Simulation summary

Formula  Symmetry  Method  Remark  Volume [Å³/atom]  observed
Li2Ge2TaNbO10  P21/m, #11  DFT-PBE  -  12.6  -
Mg2CdZnO4  Cm, #8  MACE-MPA-0 (machine-learned potential)  -  13.3  -
In2AlAsSb2  Cm, #8  PET-OMat-S (machine-learned potential)  -  31.7  -
Pt3ZnS4O2  Amm2  DFT-PBE  -  16.1  -
CdZnS2  P3m1, #156  PET-OMAD-S (machine-learned potential)  -  21.9  -
Nb2MoReS8  Pmm2, #25  GFN1-xTB (tight binding)  doubtful: it relaxed to a cell whose proportions differ from the given one's by over 8%  16.7  -
dhcp aluminum  -  EAM (force field)  -  16.8  Al (Fm-3m): volume = 16.60 Å³/atom (diffraction)
Nb2CN  Pmmn, #59  PET-OMAD-S (machine-learned potential)  -  10.8  -